Calculated properties

OFR2 run on tetragonal HfTiN2 (I41/amd), neutral vacant Ti site, 32-atom host supercell finished: density of states N(E) averaged over approximately EF ± 0.4 eV = 0.356 states/eV per atom
DFT (PBEsol) run on tetragonal HfO2 (hafnium(IV) oxide) (P42/nmc), (100) slab, thickness t = 8.9 Å (remark: doubtful: the cell's symmetry or starting geometry may have kept it from a lower structure) finished: theoretical Eg^dir = 3.276 eV; vs experiment: bulk HfO2 (monoclinic, P21/c): smallest direct gap 5.61 eV (powder, 300 K, diffuse reflectance)
r2SCAN+SOC run on tetragonal TiNb2Ga4 (I4/mmm) (remark: doubtful: it includes the strain energy of another functional's geometry) finished: formation energy = -0.37 eV atom⁻¹
SevenNet-l3i5 (machine-learned potential) run on rhombohedral Sc4IrNi2 (R-3m) (remark: without LO-TO splitting) finished: ω_max(Γ) = 230 cm⁻¹
SevenNet-l3i5 (machine-learned potential) run on CoAl3 (P-3m1) finished: GH = 26.95 GPa, Young's modulus E in the Hill approximation = 74.68 GPa, elastic stiffness c11 = 148.3 GPa, elastic stiffness c12 = 90.15 GPa, elastic stiffness c13 = 83.96 GPa, elastic stiffness c33 = 167.6 GPa
DFT (PBEsol) run on hexagonal LuPtP(11-20) slab (P-6m2), thickness t = 10.1 Å (remark: doubtful) finished: work function φ = 4.27 eV
r2SCAN+rVV10 run on trigonal Sr2LaFe3O9 (P-3m1) finished: density of states N(E) averaged over approximately EF ± 0.4 eV = 0.218 states/eV per atom, spin polarization near the Fermi level = -13.72 %, maximum site-projected spin moment = 3.370 Bohr magnetons; vs experiment: Sr2LaFe3O9 (phase not stated): ordered moment 2.8 μB (for Fe, Fe5+ site, charge-ordered state, approximate, neutron diffraction)
vdW-DF2 run on tetragonal CdBeHg2Te4 (I-42m) finished: elastic stiffness c44 = 17.86 GPa, maximum phonon frequency at Γ (simulation cell) = 342.3 cm⁻¹, energy of mixing ΔE_mix (reference states: CdHg3Te4 and CdBe3Te4, both in space group I-42m) = 8.343 meV/atom, ν (Hill average) = 0.316, longitudinal wave speed cL in a polycrystal = 2.860 km/s, polycrystalline shear wave velocity = 1.482 km/s
GAM run on tetragonal Sc2HfIn (P4/mmm), substitutional Lu impurity at the Sc site, 1/16 substitution finished: density of states N(E) averaged over approximately EF ± 0.4 eV = 0.975 states/eV per atom
MACE-MPA-0 (machine-learned potential) run on tetragonal SrCa2Pd2 (P4/mbm) (remark: without LO-TO splitting) finished: ω_max(Γ) = 173 cm⁻¹
HSE06+D3(BJ) run on TaSn2SSe5 (P3m1), Ga substituting for Sn (next to 6 Se), 1 in 8 (remark: doubtful: it includes the strain energy of another functional's geometry) finished: ΔE_sub = 0.12 eV
HISS run on monoclinic GaAl3AsP2Bi (Cm) finished: theoretical bandgap energy = 1.07 eV